C12H20Ca2CuN6O22 (P-1)
functional: r2SCAN+U+rVV10
mean atoms-in-molecules (AIM) charge on Ca: 1.67 e
mean atoms-in-molecules (AIM) charge on Cu: 1.23 e
mean atoms-in-molecules (AIM) charge on C: 0.98 e
mean atoms-in-molecules (AIM) charge on O: -1.08 e
mean atoms-in-molecules (AIM) charge on N: -0.57 e
mean atoms-in-molecules (AIM) charge on H: 0.54 e

Ce2CrIrP2O2 (P-4m2)
functional: r2SCAN
colour parameter L*: 65
CIELAB a*: -1
b* coordinate in CIELAB colour space: 4
chroma (C*_ab): 4

LaCe2Cu2Al7 (R-3m)
functional: r2SCAN
first-neighbor distance r(Cu–Al): 2.54 Å
shortest Al–Al distance: 2.75 Å
first-neighbor distance r(La–Cu): 3.23 Å
first-neighbor distance r(Ce–Al): 3.27 Å

Sc2SeS (P63/mmc)
functional: r2SCAN
unscreened free-electron (Drude) plasma energy: 2.62 eV
minimum unscreened ħω_p over polarizations: 1.68 eV
lowest plasmon excitation energy: 19.48 eV
localized surface plasmon resonance quality factor −ε_1/ε_2 at 633 nm: 0.67
percentage of solar radiation absorbed by an opaque slab: 43 %
T_vis of a 10 nm film: 48 %

FeGeSbO6 (P-31c)
functional: r2SCAN+U
pressure derivative of the band gap: 20.0 meV/GPa
calculated band-gap deformation potential dE_g/d ln V: -3.82 eV
calculated logarithmic volume derivative of the minimum direct bandgap: -3.82 eV
normalized volume derivative of the magnetic moment, (V/M)(dM/dV): 0.00
bulk modulus (K): 191 GPa

CeNi2Al5 (Immm)
functional: r2SCAN
mean atomic volume: 16.6 A^3/atom
experiment: volume 16.70 Å³/atom (diffraction)

Cs2AuHI6 (I4/mmm)
functional: HSE06
calculated minimum direct band gap: 1.53 eV
calculated E_g (with SOC): 1.35 eV
calculated minimum direct band gap with spin-orbit coupling: 1.42 eV

Y4RhSeS2 (P2/m)
functional: r2SCAN
wavelength of the reflectance dip: 670 nm
reflectance R(λ_dip): 25 %

MgZnPo2 (I-42d)
functional: r2SCAN+rVV10
m_e* in the ab plane: 0.073 m_e
electron mass parallel to the c-axis: 0.071 m_e

V6Mn5Ge (Immm)
functional: r2SCAN
V 3d partial density of states at the Fermi level per eV per V atom: 0.93
Mn 3d partial density of states at the Fermi level per eV per Mn atom: 0.31
Ge 4s partial density of states at the Fermi level per eV per Ge atom: 0.016
Ge 4p partial density of states at the Fermi level per eV per Ge atom: 0.19

ZrTiPd4 (Cmcm)
functional: r2SCAN
imaginary part of the dielectric constant due to interband transitions at 3 eV: 22
imaginary part of the dielectric constant due to interband transitions at 5 eV: 10

CaAg3Te3 (R-3)
functional: r2SCAN+rVV10
D(E_F): 0.48 per eV per atom